| compound | space group | system | measured | theory | result |
|---|---|---|---|---|---|
| anatase iridium oxide | I41/amd, tetragonal | (110)-oriented surface, 4.1 Å thin film | - | DFT (r2SCAN) | mean distance to the nearest neighbour 1.917 Å; distance between the film's outermost nuclei 2.852 Å; shortest distance between two atoms 1.911 Å |
| barium trisulfide (BaS3) | P-421m, tetragonal | - | BaS3 (P21212): volume 24.16 Å³/atom (diffraction) | SevenNet-0 (machine-learned potential) | volume 25.9 Å³ per atom |